Relaxed structures from a DFT study of La on Ti's site in BaTiO3 (P4mm)

They can include metastable forms and reference structures, such as a clean host or a free molecule. Learned potentials proposed many of the starting structures, and made any amorphous part.

A periodic cell (Ba12LaO36Ti11, charge +1), relaxed in r2SCAN with forces of up to 0.17 eV/Å left:
60
Lattice="-3.972 -7.944 -4.1134 3.972 -7.944 4.1134 -7.944 3.972 4.1134" pbc="T T T"
La -2.229 -5.948 -2.077
O -1.953 -11.969 -1.986
O -3.946 -9.99 -2.011
O -1.99 -8.17 -1.958
O -7.958 -5.948 -1.976
O -5.943 -7.911 -1.892
Ti -6.157 -5.977 -1.795
Ba -3.963 -11.917 0.019
Ba -0.037 -7.942 -0.011
O -5.831 -5.931 0.042
Ba -0.041 -3.961 0.006
Ba -7.976 -3.938 0.025
O -1.955 -9.976 0.148
O -5.921 -9.943 0.052
Ba -3.98 -8.062 0.112
Ba -3.965 -3.847 0.117
O -5.921 -1.959 0.105
O -1.979 -1.934 0.171
O -1.74 -13.886 0.291
O -2.009 -5.955 0.263
O -0.549 -13.887 1.195
Ti -9.984 -6.031 1.921
Ti -6.001 -9.97 2.019
Ti -2.012 -9.972 2.005
O -5.931 -7.897 2.046
O -7.878 -5.958 2.014
Ti -5.973 -1.957 1.962
O -3.921 -9.931 2.064
O 0.024 -9.858 2.1
O 2.019 -7.896 2.126
Ti -2 -5.982 2.108
Ti -5.95 -5.934 2.067
O -5.923 -3.973 2.081
O -7.835 -1.979 2.097
O -3.937 -1.984 2.125
Ti -1.987 -1.99 2.066
O -5.923 0.007 2.107
O -1.968 -11.909 2.226
O 1.981 -11.673 2.155
O -1.97 -7.935 2.16
O -3.958 -5.952 2.159
O 0.077 -5.963 2.2
O -1.965 -3.973 2.157
O -5.922 -9.92 3.898
Ba -7.936 -7.799 3.955
Ba -3.979 -7.952 4.082
Ba 0.023 -7.947 4.137
O -5.979 -5.895 4.148
Ba -3.952 -3.955 4.085
Ba -3.981 -0.046 4.134
O -1.962 -5.98 4.219
O -5.973 -1.987 4.179
O -5.972 1.929 4.179
Ti -6.043 -5.876 6.05
Ti -5.958 -1.989 5.985
Ti -2.072 -5.984 6.081
O -3.946 -5.95 6.159
O -1.967 -4.001 6.178
O -3.97 -1.992 6.156
Ba -3.981 -4.124 8.105

A periodic cell (Ba26LaO78Ti25, charge +1), relaxed in r2SCAN with forces of up to 0.11 eV/Å left:
130
Lattice="11.9159 3.972 0 0 11.9159 -4.1134 3.972 0 12.3402" pbc="T T T"
Ti 1.971 9.848 -2.173
Ti 9.889 9.96 -2.167
O 0.009 5.989 -2.052
Ti 5.937 9.954 -2.144
Ti 9.92 13.904 -2.126
O 2.004 7.897 -1.998
O 5.985 7.905 -2.007
O 3.998 9.884 -2.015
O 7.955 9.906 -2
O 5.977 11.89 -2.01
O 9.906 11.901 -1.996
O 11.889 13.841 -2.002
O 7.968 13.899 -1.982
O 1.95 11.68 -1.923
O 2.019 1.99 -0.253
Ba 11.924 8.092 -0.166
Ba 3.966 3.982 -0.063
Ba 7.939 3.962 -0.008
Ba 3.973 7.953 -0.032
Ba 7.943 7.953 -0.007
Ba 3.987 11.895 0.007
Ba 7.925 11.91 -0.011
Ba 11.889 11.921 -0.025
O 5.98 2.002 0.105
O 1.983 6.005 0.105
O 5.951 5.955 0.094
O 5.964 9.915 0.107
O 9.919 9.92 0.136
O 9.922 13.887 0.146
O 1.984 9.885 0.159
O 10.198 5.97 0.321
O 11.372 5.974 1.24
Ti 1.92 6.044 1.948
La 1.798 1.989 2.006
Ti 5.97 1.999 1.965
Ti 5.855 5.95 1.963
Ti 1.992 9.92 1.988
Ti 5.961 9.902 1.968
Ti 9.908 9.884 1.984
Ti 9.905 13.835 2.002
O 4.101 1.983 2.118
O 5.974 3.998 2.108
O 3.99 6 2.099
O 7.911 5.97 2.123
O 5.97 7.946 2.105
O 3.978 9.932 2.114
O 7.937 9.94 2.116
O 11.888 9.997 2.115
O 5.947 11.91 2.103
O 9.905 11.936 2.133
O 11.906 13.915 2.122
O 9.902 3.981 2.216
O 1.957 4.213 2.207
O 1.988 7.989 2.168
O 9.903 7.97 2.209
Ti 9.706 5.92 2.336
Ba 3.977 3.984 4.136
Ba 3.964 7.949 4.108
Ba 3.986 11.887 4.081
Ba 7.924 11.912 4.094
Ba 11.894 11.93 4.116
Ba 7.884 3.91 4.179
Ba 11.887 3.853 4.23
O 5.948 5.96 4.222
O 10.008 5.966 4.167
Ba 7.908 7.978 4.161
Ba 11.886 8.055 4.236
O 5.965 9.904 4.203
O 9.945 13.906 4.223
O 13.895 13.905 4.241
O 1.877 1.99 4.348
O 5.957 1.983 4.26
O 9.92 9.953 4.256
O 13.895 9.983 4.284
Ti 5.947 1.954 6.143
Ti 5.948 5.953 6.077
Ti 5.94 9.906 6.055
Ti 13.902 9.942 6.107
Ti 9.909 9.959 6.104
O 5.957 11.892 6.146
Ti 9.889 13.919 6.077
Ti 13.856 13.885 6.071
O 3.936 1.99 6.228
O 7.944 1.993 6.235
O 5.946 3.995 6.221
O 9.921 4.013 6.23
O 3.977 5.975 6.235
O 7.964 5.965 6.201
Ti 13.899 5.951 6.171
O 5.969 7.942 6.208
O 9.924 7.946 6.231
O 3.99 9.903 6.193
O 7.943 9.938 6.231
O 11.905 9.941 6.238
O 9.925 11.926 6.246
O 11.94 13.913 6.227
O 13.888 3.978 6.262
Ti 9.939 5.941 6.256
O 11.876 5.97 6.278
O 13.892 7.968 6.261
O 13.9 11.94 6.259
Ba 3.98 11.772 8.082
O 5.949 1.983 8.238
Ba 11.898 3.946 8.238
Ba 3.987 3.991 8.187
Ba 7.922 3.956 8.206
Ba 3.961 7.934 8.194
Ba 7.945 7.947 8.196
Ba 11.903 7.976 8.231
Ba 7.944 11.909 8.178
Ba 11.902 11.934 8.208
O 5.979 5.984 8.303
O 9.941 5.957 8.309
O 13.871 5.961 8.297
O 5.96 9.887 8.316
O 9.927 9.93 8.344
O 13.886 9.944 8.34
O 13.894 13.924 8.366
Ti 5.95 5.96 10.143
Ti 13.916 5.962 10.101
Ti 5.926 1.967 10.202
Ti 9.915 5.977 10.229
O 3.951 1.99 10.255
O 7.98 1.991 10.261
O 5.963 4.004 10.258
O 9.946 3.977 10.343
O 13.919 3.996 10.349
O 7.979 5.949 10.32
O 13.913 7.928 10.34
O 11.972 5.952 10.407

A periodic cell (Ba12LaO36Ti11, charge +1), relaxed in HSE06 with forces of up to 0.16 eV/Å left:
60
Lattice="-3.972 -7.944 -4.1134 3.972 -7.944 4.1134 -7.944 3.972 4.1134" pbc="T T T"
La -2.193 -5.948 -2.086
O -1.931 -11.972 -1.988
O -3.936 -9.993 -1.999
O -1.977 -8.18 -1.952
O -7.939 -5.942 -1.967
O -5.956 -7.894 -1.858
Ti -6.156 -6.041 -1.787
Ba -0.061 -7.941 -0.022
O -5.825 -5.912 0.045
Ba -0.059 -3.953 -0.001
Ba -7.984 -3.947 -0.002
O -5.909 -9.938 0.075
Ba -4.002 -8.085 0.123
O -9.958 -6.017 0.094
Ba -3.981 -3.846 0.11
O -5.904 -1.949 0.126
O -1.947 -9.985 0.156
O -1.984 -1.924 0.228
O -2 -5.934 0.259
O -1.67 -13.877 0.359
O -0.522 -13.879 1.233
Ti -10.043 -6.025 1.92
Ti -5.986 -1.964 1.947
Ti -6.044 -10.021 2.013
Ti -2.029 -10.025 1.986
O -5.916 -7.852 2.046
O -7.841 -5.946 2.017
Ti -6.006 -5.944 2.034
O -5.936 -11.938 2.07
O -3.883 -9.922 2.067
O 0.047 -9.833 2.091
O 2.041 -7.893 2.126
Ti -2.06 -6.018 2.081
O -5.904 -3.962 2.072
O -7.82 -1.977 2.086
O -3.933 -1.98 2.146
Ti -2.03 -2.037 2.07
O -5.917 0.011 2.109
O -1.959 -11.873 2.231
O 1.99 -11.651 2.163
O -1.961 -7.895 2.156
O 0.12 -5.956 2.207
O -3.915 -5.939 2.171
O -1.964 -3.94 2.166
O -5.903 -9.906 3.882
Ba -7.948 -7.817 3.924
Ba -3.983 -7.958 4.045
Ba 0.008 -7.952 4.114
Ba -3.967 -3.963 4.074
Ba -0.011 -3.989 4.122
Ba -4.006 -0.059 4.14
O -1.953 -5.978 4.234
O -5.985 -5.888 4.151
O -5.986 -1.988 4.188
Ti -6.064 -5.877 6.005
Ti -5.999 -1.99 5.961
Ti -2.085 -6.009 6.055
O -3.944 -1.993 6.146
O -3.919 -5.947 6.164
Ba -4.009 -4.124 8.099

A periodic cell (Ba12LaO36Ti11, charge +1), relaxed in DD-RSH-CAM with forces of up to 0.14 eV/Å left:
60
Lattice="-3.972 -7.944 -4.1134 3.972 -7.944 4.1134 -7.944 3.972 4.1134" pbc="T T T"
La -2.147 -5.945 -2.092
O -1.931 -11.977 -1.992
O -3.94 -9.999 -1.993
O -1.985 -8.192 -1.953
O -7.943 -5.941 -1.971
O -5.975 -7.886 -1.841
Ti -6.167 -6.054 -1.775
Ba -0.061 -7.96 -0.021
O -5.842 -5.912 0.048
Ba -7.984 -3.947 -0.009
Ba -0.057 -3.935 -0.006
O -5.913 -9.939 0.077
Ba -4.002 -8.094 0.126
O -9.962 -6.017 0.103
Ba -3.976 -3.84 0.105
O -5.894 -1.946 0.126
O -1.952 -9.991 0.167
O -1.994 -5.932 0.266
O -1.982 -1.919 0.251
O -1.65 -13.875 0.409
O -0.517 -13.875 1.295
Ti -10.043 -6.025 1.921
Ti -5.968 -1.971 1.941
Ti -6.045 -10.03 2.011
Ti -2.028 -10.029 1.987
O -5.92 -7.843 2.043
O -7.841 -5.95 2.021
Ti -6.008 -5.947 2.024
O -5.941 -11.933 2.062
O -3.89 -9.915 2.067
O 0.048 -9.828 2.086
O 2.039 -7.892 2.118
Ti -2.065 -6.017 2.078
O -5.903 -3.961 2.062
O -7.795 -1.977 2.08
O -3.936 -1.986 2.147
Ti -2.029 -2.045 2.081
O -5.92 0.019 2.096
O -1.974 -11.862 2.241
O 1.987 -11.635 2.154
O -1.966 -7.888 2.154
O 0.131 -5.957 2.2
O -3.914 -5.939 2.166
O -1.968 -3.937 2.168
O -5.914 -9.91 3.861
Ba -7.95 -7.831 3.931
Ba -3.985 -7.959 4.037
Ba 0.01 -7.961 4.105
O -5.987 -5.886 4.143
Ba -3.971 -3.965 4.07
Ba -0.01 -3.986 4.12
Ba -4.014 -0.065 4.142
O -1.957 -5.976 4.233
O -5.988 -1.987 4.179
Ti -5.996 -1.991 5.944
Ti -2.08 -6.015 6.049
Ti -6.06 -5.873 5.987
O -3.945 -1.995 6.134
O -3.916 -5.937 6.158
Ba -4.014 -4.114 8.103
